Computed values

PbTe [Cmcm]; r²SCAN+rVV10; volume 34.0 Å³ per atom [experiment: PbTe (Fm-3m): volume = 33.60 Å³/atom (diffraction)]
Cd3Hg5O8 [P1], at a pressure of 8 GPa; PET-OMat-S+D3(BJ) (machine-learned potential); volume 13.8 Å³ per atom
Ge2Si11C [Imm2], biaxial ε∥ = +0.8%, (100) plane; MACE-MPA-0 (machine-learned potential); volume 19.4 Å³ per atom
Co5Si [Cmmm]; BEEF-vdW; volume 10.9 Å³ per atom
plattnerite (lead dioxide); MACE-MPA-0 (machine-learned potential); volume 14.9 Å³ per atom [experiment: volume = 13.88 Å³/atom (diffraction)]
Zr3TiS8 [R-3m], at a pressure of 2 GPa; rev-vdW-DF2; volume 21.1 Å³ per atom
In5N2P2Sb [R3m]; SevenNet-l3i5+D3(BJ) (machine-learned potential); volume 22.5 Å³ per atom
Ca2CdSbBi [Cmc21]; hybrid DFT (HSE06); volume 30.6 Å³ per atom
CaMgIn2Al [I-4m2]; DFT (PBEsol); volume 24.5 Å³ per atom
CrMn3Ni2 [Amm2], biaxial ε∥ = +1.6%, (001) plane; DFT (PBEsol); volume 10.6 Å³ per atom
HfCo2P2 [I4/mmm]; DFT (PBEsol); volume 12.3 Å³ per atom
InAl5As3P3 [P3m1], at a pressure of 6 GPa; PBEsol+D3(BJ); volume 20.5 Å³ per atom
Nb2VAu2 [I4/mmm]; DFT (PBEsol); volume 16.4 Å³ per atom
CuAgSc2S3Te [Cm]; DFT (PBEsol); volume 23.5 Å³ per atom
RbAlSe2O8 [P-3m1], at a pressure of 8 GPa; SevenNet-l3i5 (machine-learned potential); volume 13.9 Å³ per atom
Zn4N2Se [Cmcm]; DFT (r2SCAN); volume 13.1 Å³ per atom
Li5HF4 [R-3m], biaxial ε∥ = +1.5%, (0001) plane; DFT-LDA; volume 7.8 Å³ per atom
Cu2ZnSiSe4 (copper zinc silicon selenide) [Pmn21]; DFT-LDA; volume 20.4 Å³ per atom
Mg2MnN3 [P-1], ε_[001] = -2%, uniaxial; DFT (PBEsol); volume 11.7 Å³ per atom
MoAsP [Pca21]; DFT (r2SCAN); volume 15.9 Å³ per atom
CdZn3Te4 [P-4m2]; MACE-MPA-0 (machine-learned potential); volume 31.5 Å³ per atom
BaCaTaNbO6 [F-43m]; DFT (PBEsol); volume 13.1 Å³ per atom
Ti3MoC4 [I4/mmm]; DFT (r2SCAN); volume 10.1 Å³ per atom
Zr2PtPd3Si4 [P-4m2]; HISS+SOC; volume 15.7 Å³ per atom
SrZnBiF [P4/nmm], biaxial ε∥ = +0.5%, (001) plane; DFT (r2SCAN); volume 22.9 Å³ per atom
CaTcF6 [P312]; WC; volume 14.3 Å³ per atom
full-Heusler MnCo2Ge, biaxial ε∥ = -1.6%, (001) plane; DFT (r2SCAN); volume 11.3 Å³ per atom
Sb3Te4 [P63/m]; PET-OMAD-S (machine-learned potential); volume 31.3 Å³ per atom
VNbWRu3 [P4mm], +1.6% biaxial strain in the (001) plane; PET-MAD-S 1.6 (machine-learned potential); volume 15.0 Å³ per atom
WTeO6 [Cmmm], biaxial ε∥ = -1.6%, (100) plane; PET-MAD-S 1.6 (machine-learned potential); volume 14.3 Å³ per atom
Hf4InC2Sb [P-6m2]; DFT-LDA; volume 16.6 Å³ per atom
Ca2TaTiO6 [R3]; DFT (PBEsol); volume 11.7 Å³ per atom